Formula; Symmetry; Case; observed; Method; Remark; Result
Nb3Mo3Co7; R3m; -; -; DFT (LDA); -; volume 12.4 Å³/atom
α-Ti; -; -; -; RPBE; -; "density of states within about 0.2 eV of the Fermi level 1.026 states/eV per atom; mean Fermi velocity 2.829 10⁵ m/s"
CGe6Si5; No. 156; -2.4% biaxial strain in the (11-20) plane; -; DFT-PBEsol; -; "lattice constant a 3.749 Å; lattice constant c 18.46 Å; density 4.265 g/cm³; mean distance to the nearest neighbour 2.258 Å; shortest distance from C to its first shell of neighbours 1.990 Å; longest distance from C to its first shell of neighbours 2.271 Å"
cubic HfO3Pb; No. 221; -; -; r2SCAN+SOC; -; "Poisson's ratio (Hill average) 0.279; longitudinal speed of sound in a polycrystal 5.491 km/s; transverse speed of sound in a polycrystal 3.039 km/s; elastic Debye temperature 419.3 K"
SnGeSeTe; Pmn21; -; -; rev-vdW-DF2; doubtful: the gap is so narrow that the bands may be inverted; hole mass (harmonic mean over directions) 0.205 m_e
Cl2Li5N; No. 166; +1.5% uniaxial strain along [1-100]; -; DFT-PBEsol; without LO-TO splitting; highest zone-center phonon 656 cm-1
wurtzite AsIn; No. 186; +1.5% shear strain between [1-100] and [11-20]; -; PET-MAD-S 1.6 (machine-learned potential); -; "energy relative to the unstrained cell 0.443 meV/atom; shear stress 0.361 GPa"
GaAl5As6; Cm; +2% uniaxial strain along [100]; -; DFT-PBE; -; "lattice constant a 15.35 Å; lattice constant b 4.041 Å; lattice constant c 9.607 Å; density 3.790 g/cm³; mean distance to the nearest neighbour 2.483 Å; shortest distance from Ga to its first shell of neighbours 2.496 Å"
NiPdPt2Si4; No. 6; at 4 GPa; -; DFT-r2SCAN; -; volume 14.0 Å³/atom
Ag2Pt3Ru5; No. 65; -; -; DFT-PBE; -; "lattice constant a 3.875 Å; lattice constant b 19.43 Å; lattice constant c 3.998 Å; density 14.41 g/cm³; mean distance to the nearest neighbour 2.710 Å"
hexagonal BN; -; +2% uniaxial strain along [1-100]; -; vdW-DF-cx; -; "energy relative to the unstrained cell 8.963 meV/atom; uniaxial stress, positive in tension 16.30 GPa"
MoS2Se2W; No. 8; +2.4% uniaxial strain along [001]; MoS2Se2W (alloy, P63/mmc): optical gap = 1.74 eV (nanostructure, UV-Vis absorbance); PBE+D3(BJ); -; calculated band gap 0.73 eV
O4Ru; No. 15; at 2 GPa; -; rev-vdW-DF2; -; volume 13.7 Å³/atom
Nb3Sc; No. 10; -3% uniaxial strain along [100], other dimensions held; -; DFT-PBEsol; doubtful; energy relative to the unstrained cell 8.815 meV/atom
CuO; No. 131; -1.5% biaxial strain in the (001) plane; -; DFT-r2SCAN; -; calculated band gap 0.00 eV
Ta4W4SiCN4; C222; -; -; DFT-r2SCAN; doubtful: it includes the strain energy of another functional's geometry; formation energy -0.16 eV/atom